According to r2SCAN+D3(BJ), Mg2VO4 (C2/m, monoclinic) has a net magnetic moment μ of 0.1 μB/atom.
At the DFT (LDA) level, Mn2As (P4/nmm, tetragonal) (ε_[100] = +2%, uniaxial) shows a net magnetic moment μ of 1.8 μB/atom.
At the AM05 level, Co4Al3Ge (P4/mmm, tetragonal) shows a net magnetic moment μ of 0.1 μB/atom.
At the LDA+U level, GdSnAl3 (I4mm) shows a net magnetic moment μ of 1.5 μB/atom.
At the LAK level, hexagonal FeGe (P6/mmm, hexagonal) (-1.5% isotropic strain within the (10-10) plane) shows a net magnetic moment μ of 1.2 μB/atom. As measured, FeGe (P213) has a net moment of 0.5 μB/atom (on a bulk sample).
According to DFT (r2SCAN), Mn2FeIn (P4/mmm, tetragonal) (remark: doubtful: it relaxed to a cell whose proportions differ from the given one's by over 8%) has a net magnetic moment μ of 2.6 μB/atom.
At the BEEF-vdW level, NiCN2 (P-6m2, hexagonal) (under an applied pressure of 16 GPa) shows a net magnetic moment μ of 0.0 μB/atom.
At the hybrid DFT (HSE06) level, LiFe2IO6 (R3, rhombohedral) shows a net magnetic moment μ of 0.0 μB/atom.
At the HSEsol level, GdSnN (P4/nmm, tetragonal) (under an applied pressure of 2 GPa) shows a net magnetic moment μ of 2.2 μB/atom.
At the hybrid DFT (HSE06) level, CuSO4 (I-4) (on the lattice of AgSO4) shows a net magnetic moment μ of 0.2 μB/atom.
According to hybrid DFT (HSE06), Cs2KMoF6 (Fm-3m, cubic) has a net magnetic moment μ of 0.3 μB/atom.
At the DFT (r2SCAN) level, CeBr2I (Cmcm, orthorhombic) (cell parameters taken from AcBr2I) shows a net magnetic moment μ of 0.2 μB/atom.